{"formula": "monoclinic Al6Fe5Mn", "sg": "C2/m", "xc": "r2SCAN meta-GGA", "calculated bandgap [eV]": 0.00}
{"formula": "B2 iron rhodium", "xc": "r2SCAN meta-GGA", "calculated bandgap [eV]": 0.00}
{"formula": "monoclinic Ti8CN3", "sg": "C2/m", "xc": "r2SCAN meta-GGA", "calculated bandgap [eV]": 0.00}
{"formula": "MgPt3O6", "sg": "Cmmm", "xc": "HSE06 hybrid DFT", "calculated bandgap [eV]": 1.33}
{"formula": "tetragonal CdTl2GeTe4", "sg": "I-42m", "xc": "HSE06 hybrid DFT", "calculated bandgap [eV]": 0.98}
{"formula": "orthorhombic Ti2GeO5", "sg": "Pmmn", "xc": "HSE06 hybrid DFT", "calculated bandgap [eV]": 3.51}
{"formula": "cubic GeV2O7", "sg": "Pa-3", "xc": "HSE06 hybrid DFT", "calculated bandgap [eV]": 3.95}
{"formula": "MgPtGa4", "sg": "Cmcm", "xc": "r2SCAN+rVV10", "calculated bandgap [eV]": 0.00}
{"formula": "CaNb2O(P4O13)(P2O7)", "sg": "C2/m", "xc": "DD-r2SCANH with spin-orbit coupling", "calculated bandgap [eV]": 5.99}
{"formula": "AuAsO4", "sg": "C2/c", "xc": "DD-r2SCANH with spin-orbit coupling", "calculated bandgap [eV]": 4.72}
{"formula": "monoclinic Al2Te4O11", "sg": "P21/c", "xc": "r2SCANh", "calculated bandgap [eV]": 3.97}
{"formula": "RbCrV2O7", "sg": "P2/c", "xc": "r2SCAN+U", "calculated bandgap [eV]": 1.87}
{"formula": "orthorhombic MnBa2S3", "sg": "Pnma", "xc": "HSE06 hybrid DFT", "calculated bandgap [eV]": 2.78}
{"formula": "trigonal cadmium thioindate", "sg": "P-3m1", "measured": "CdIn2S4 (Fd-3m): band gap 2.21 eV (300 K, indirect, reflectivity)", "xc": "HSE06+D3", "calculated bandgap [eV]": 0.63}
{"formula": "SrAl4O7", "sg": "C2/c", "measured": "SrAl4O7 (C2/c): optical gap 5.11 eV (powder, doped with 15% Dy3+, combustion synthesis, UV absorption)", "xc": "HSE06 hybrid DFT", "calculated bandgap [eV]": 5.54}
{"formula": "gamma-lead tetragermanate", "xc": "DD-r2SCANH with spin-orbit coupling", "calculated bandgap [eV]": 6.05}
{"formula": "tetragonal Al2MgGeN4", "sg": "I-42m", "xc": "DD-RSH-CAM with spin-orbit coupling", "calculated bandgap [eV]": 5.45}
{"formula": "tetragonal Ti4Sr3BaO12", "sg": "P4/mmm", "measured": "Ba0.25Sr0.75TiO3 (alloy, Pm-3m): band gap 3.4 eV (film, UV-vis spectrophotometry)", "xc": "HSE06 hybrid DFT", "calculated bandgap [eV]": 3.32}
{"formula": "trigonal RbGeIO6", "sg": "P312", "xc": "HSE06 hybrid DFT", "calculated bandgap [eV]": 4.75}
{"formula": "Cu2ZnSiTe2Se2", "sg": "Fmm2", "xc": "r2SCAN+rVV10", "calculated bandgap [eV]": 0.33}
{"formula": "tetragonal ScNdGe", "sg": "I4/mmm", "xc": "r2SCAN meta-GGA", "remark": "4f levels left out", "calculated bandgap [eV]": 0.00}
{"formula": "AgCuZnSiTe4", "sg": "I-4", "xc": "an optimally tuned hybrid with spin-orbit coupling", "calculated bandgap [eV]": 1.11}
{"formula": "columbite magnesium metaniobate", "measured": "optical gap 4.2 eV (single crystal, 15 K, optical absorption edge)", "xc": "G0W0 with spin-orbit coupling", "calculated bandgap [eV]": 5.56}
{"formula": "monoclinic UNa2S3", "sg": "C2/m", "xc": "r2SCAN meta-GGA", "remark": "without spin-orbit coupling", "calculated bandgap [eV]": 0.00}